First-principles data

SrNb2O6 in P-31m, -1.6% biaxial strain in the (0001) plane; DFT-HSE06; lattice constant a 5.207 Å; lattice constant c 5.424 Å; density 4.817 g/cm³; mean distance to the nearest neighbour 2.031 Å; shortest distance from Nb to its first shell of neighbours 1.966 Å; longest distance from Nb to its first shell of neighbours 1.966 Å [expt.: unstrained SrNb2O6 (monoclinic, P21/c): density 5.11 g/cm³ (298 K)]
Ta3Nb4Co6 in R-3m, +1.5% biaxial strain in the (0001) plane; DFT-r2SCAN; lattice constant a 5.030 Å; lattice constant c 25.50 Å; density 11.31 g/cm³; mean distance to the nearest neighbour 2.531 Å; shortest distance from Co to its first shell of neighbours 2.449 Å; longest distance from Co to its first shell of neighbours 3.027 Å
Sr4Zn8SnGeSi6 in I-42m; DFT-r2SCAN; lattice constant a 6.130 Å; lattice constant c 21.16 Å; density 5.150 g/cm³; mean distance to the nearest neighbour 2.663 Å; shortest distance from Zn to its first shell of neighbours 2.429 Å; longest distance from Zn to its first shell of neighbours 2.698 Å
TlFeSi3O8 in P-1; PBE+U; lattice constant a 7.505 Å; lattice constant b 7.799 Å; lattice constant c 8.299 Å
C10H9N3 in P-1, at 2 GPa; HSE06+D3; lattice constant a 7.300 Å; lattice constant b 7.737 Å; lattice constant c 8.080 Å; density 1.464 g/cm³; mean distance to the nearest neighbour 1.148 Å; shortest distance from N to its first shell of neighbours 1.157 Å [expt.: C10H9N3 (P-1): a = 8.008, b = 8.161, c = 8.197 Å (single crystal, 200 K, single-crystal X-ray diffraction, on the paper's own axes)]
C5H8F4N2O in C2/c, at 0.5 GPa; r2SCAN+D3(BJ); lattice constant a 9.979 Å; lattice constant b 10.46 Å; lattice constant c 6.696 Å; density 1.866 g/cm³; mean distance to the nearest neighbour 1.228 Å; shortest distance from C to its first shell of neighbours 1.090 Å [expt.: C5H8F4N2O (C2/c): a = 10.33, b = 10.607, c = 6.864 Å (93 K, on the paper's own axes)]
In8AlGaAs10 in Cm; DFT-r2SCAN; lattice constant a 7.370 Å; lattice constant b 21.28 Å; lattice constant c 7.371 Å; density 5.377 g/cm³; mean distance to the nearest neighbour 2.568 Å; β of the conventional cell 109.5 °
FeSbO4 in I4_1md; DFT-PBEsol; lattice constant a 6.535 Å; lattice constant c 6.187 Å; density 6.075 g/cm³; mean distance to the nearest neighbour 1.982 Å [expt.: FeSbO4 (rutile, P42/mnm): density 6 g/cm³ (powder)]